First-principles data

- intermetallic MnFeNi₂ (space group Pmmm, no. 47): DFT (PBEsol) (remark: not the ground state) volume 11 A^3/atom
- Zn₂GeP₂Cl₂ (space group C2, no. 5), 2D sheet, 2L: PBEsol+D3(BJ) (remark: doubtful) ionisation energy 4.1 eV
- calcium cobalt arsenide (CaCo₂As₂) (space group I4/mmm, no. 139): DFT (LDA) D(E) averaged from about 0.2 eV below to about 0.2 eV above EF 0.647 states/eV per atom, spin polarization near the Fermi level 12.72 %, largest atomic spin magnetic moment 0.597 μ_B; vs expt.: ordered moment 0.37 μB (for Co, 10 K, saturation magnetisation)
- AlBP2 (space group P-4m2): AM05 volume 16 A^3/atom
- MnP-type iridium monosilicide (space group Pnma, no. 62), (0 0 1) facet, 12.6 Å thick: DFT (PBE) D(E) averaged from about 0.2 eV below to about 0.2 eV above EF 0.439 states/eV per atom
- ordered Al₀.₇₅Ga₀.₂₅Te₀.₂₅Se₀.₂₅S₀.₅, 2D sheet: DFT (r2SCAN) average distance from each atom to its closest neighbor 2.414 Å, geometric thickness (center to center of the outermost atoms) 4.909 Å, unit-cell edge length a 3.753 Å, b lattice parameter 6.479 Å, average distance from Ga to its 4 nearest neighbors 2.543 Å, average distance from Al to its 4 nearest neighbors 2.438 Å
- Sc6FeSb2 (space group P-62m), Pb substituting for Sb, 1 in 6: DFT (r2SCAN) D(E) averaged from about 0.4 eV below to about 0.4 eV above EF 0.878 states/eV per atom
- ZnTe (space group F-43m): PET-OMat-S (machine-learned potential) volume 30 A^3/atom; vs expt.: volume 28.22 Å³/atom (diffraction)
- intermetallic Be₄PdZn (space group F4̄3m, no. 216): vdW-DF-C09 D(E) averaged from about 0.4 eV below to about 0.4 eV above EF 0.179 states/eV per atom
- SnSSe, neutral selenium antisite on the sulfur site (site 2 of 3) in a sheet, calculated in a cell of 27 atoms: RPBE (remark: doubtful) ionisation energy 6.0 eV
- yttrium erbium nickel antimonide (Y₃ErNi₄Sb₄) (space group P4̄3m, no. 215): DFT (r2SCAN) largest atomic spin magnetic moment 2.893 μ_B
- barium titanium tin oxide (Ba₂TiSnO₆) (space group Fm3̄m, no. 225): revPBE volume 14 A^3/atom